## K2ZrF6 in C2/c
HSE06 results
high-frequency dielectric constant ε_∞: 2.18
real part of the refractive index: 1.48
birefringence: 0.028
sub-gap reflectivity R: 0.037
optical polarizability: 8.72 Å³ per formula unit
observed: refractive index 1.455 (monoclinic, at 589 nm)

## alpha-Mg2V2O7, holes in the valence band
r2SCAN + SOC results
remark: The holes are so heavy that they may hop rather than move in bands, which the calculation assumes
thermopower at 300 K for a doping level of 1e+18 cm⁻³: 711 μV/K
thermopower at 300 K for a doping level of 1e+19 cm⁻³: 512 μV/K
thermopower at 300 K for a doping level of 1e+20 cm⁻³: 316 μV/K
thermopower at 300 K for a doping level of 1e+21 cm⁻³: 128 μV/K

## Sr2InGaO5 in Cmc21, orthorhombic
r²SCAN results
powder d_eff: 0.59 pm/V
maximum SHG coefficient d for parallel pump and harmonic polarizations: 0.82 pm/V
Miller's rule coefficient Δ: 0.026 pm/V

## Y3IrO6 in R-3, rhombohedral, at 300 K
r²SCAN results
κ_ph: 8.5 W m⁻¹ K⁻¹
isotope-pure lattice thermal conductivity (LTC): 8.5 W m⁻¹ K⁻¹
lattice thermal conductivity κ_L for 100 nm grains: 5.0 W m⁻¹ K⁻¹
lattice thermal diffusivity: 3.5 mm²/s
volumetric heat capacity at constant volume: 2.44 MJ/(m³ K)
heat-capacity-weighted relative anharmonic linewidth (% of phonon frequency): 1.4

## Pb2CdO2Cl2 in C2/m
r2SCAN and r2SCAN+rVV10 results
static relative permittivity: 15

## AgIO4 in I41/a, electrons
r2SCAN + SOC results
remark: The undoped crystal's own electrons and holes change the coefficient by 10 μV/K or more up to 10¹⁹ per cm³ at 600 K and up to 10¹⁹ at 900 K, and the second set's often at heavier doping and lower temperature too. Those values hang on the gap, and on giving electrons and holes the same relaxation time. r2SCAN usually makes a gap too narrow. HSE06 gives these bands a gap of 1.62 eV
thermopower at 900 K for a doping level of 1e+18 cm⁻³: -214 μV/K
thermopower at 900 K for a doping level of 1e+19 cm⁻³: -208 μV/K
thermopower at 900 K for a doping level of 1e+20 cm⁻³: -136 μV/K

## orthorhombic Ca2Si in Pnma, holes
r2SCAN + SOC results
remark: The undoped crystal's own electrons and holes change the coefficient by 10 μV/K or more up to 10¹⁸ per cm³ at 600 K and up to 10¹⁹ at 900 K, and the second set's often at heavier doping and lower temperature too. Those values, of which some even have their sign reversed, hang on the gap, and on giving electrons and holes the same relaxation time. r2SCAN usually makes a gap too narrow. HSE06 gives these bands a gap of 0.71 eV
thermopower at 900 K for a doping level of 1e+18 cm⁻³: -110 μV/K
thermopower at 900 K for a doping level of 1e+19 cm⁻³: 283 μV/K
thermopower at 900 K for a doping level of 1e+20 cm⁻³: 241 μV/K
thermopower at 900 K for a doping level of 1e+21 cm⁻³: 100 μV/K

## Hg3S2F2 in I213, cubic, holes in the valence band
r2SCAN + SOC results
maximum S²σ/τ at 300 K: 15 ×10¹⁰ W/(m K² s)
maximum S²σ/τ at 600 K: 17 ×10¹⁰ W/(m K² s)
maximum S²σ/τ at 900 K: 17 ×10¹⁰ W/(m K² s)

## ScGaTeO6 in P-31c, trigonal
r²SCAN results
maximum phonon frequency: 761 cm-1
frequency of the highest longitudinal optical (LO) mode at the Γ point: 761 cm-1
average phonon wavenumber: 403 cm-1
θ_D (from mean phonon frequency): 773 K
largest phonon DOS gap: 38 cm-1
ZPVE: 74.9 meV atom⁻¹

## Nb2Ir2InSb in I-42d, tetragonal
r²SCAN results
high-frequency dielectric constant ε_∞: 20.4
lattice contribution to the static dielectric constant: 10.4
real part of the refractive index: 4.51
birefringence: 0.039
sub-gap reflectivity R: 0.406
optical polarizability: 24.7 Å³ per formula unit

## W in Im-3m, cubic
PBEsol + SOC results
ω_p: 7.0 eV
root-mean-square Fermi velocity: 0.89 ×10⁶ m/s
total density of states at E_F (spin up + spin down): 0.38 per eV per atom
λ: 0.24
electron–phonon transport coupling constant λ_tr: 0.24
phonon energy at 50% of the integrated transport EPC strength λ_tr: 20 meV
observed: plasma energy 6.2 eV (295 K, Drude fit), electron–phonon coupling constant 0.26 (femtosecond pump-probe reflectivity)

## Sc2Se2S in Immm, orthorhombic
r²SCAN results
mean phonon frequency ⟨ω⟩ for Sc atoms: 200 cm-1
mean phonon frequency ⟨ω⟩ for Se atoms: 146 cm-1
mean phonon frequency ⟨ω⟩ for S atoms: 213 cm-1

## AgAuP3 in C2/m, electrons
r2SCAN + SOC results
remark: The undoped crystal's own electrons and holes change the coefficient by 10 μV/K or more up to 10¹⁸ per cm³ at 300 K, up to 10¹⁹ at 600 K and up to 10¹⁹ at 900 K, and the second set's often at heavier doping and lower temperature too. Those values hang on the gap, and on giving electrons and holes the same relaxation time. r2SCAN usually makes a gap too narrow. HSE06 gives these bands a gap of 0.56 eV
(PF/τ)_max (300 K, abs(S) ≥ 100 μV/K): 3.8 ×10¹⁰ W/(m K² s)
(PF/τ)_max (600 K, abs(S) ≥ 100 μV/K): 10 ×10¹⁰ W/(m K² s)
(PF/τ)_max (900 K, abs(S) ≥ 100 μV/K): 40 ×10¹⁰ W/(m K² s)

## HfS2 in R-3m
r2SCAN + SOC results
remark: The undoped crystal's own electrons and holes change the coefficient by 10 μV/K or more up to 10¹⁸ per cm³ at 900 K, and the second set's often at heavier doping and lower temperature too. Those values hang on the gap, and on giving electrons and holes the same relaxation time. r2SCAN usually makes a gap too narrow. HSE06 gives these bands a gap of 1.80 eV
σ_a/τ (undoped, 600 K): 5.6e-05 ×10¹⁸ per Ω m s
σ_a/τ (undoped, 900 K): 0.0070 ×10¹⁸ per Ω m s
intrinsic c-axis conductivity normalised by the relaxation time τ at 600 K: 5.4e-05 ×10¹⁸ per Ω m s
intrinsic c-axis conductivity normalised by the relaxation time τ at 900 K: 0.0052 ×10¹⁸ per Ω m s

## BaNiO2 in Cmcm
r2SCAN+U results
relative change in cell parameter a (%) for a relative volume change of 1%: 0.37
per cent change in b-axis length for a unit-cell volume change of 1 per cent: 0.22
% change in c per 1% change in cell volume: 0.41

## CuHg2BS4 in I-4
r²SCAN results
elastic constant C11: 113 GPa
elastic constant C12: 69.6 GPa
elastic constant C13: 67.7 GPa
elastic constant C33: 96.4 GPa
elastic constant C44: 39.0 GPa
elastic constant C66: 39.6 GPa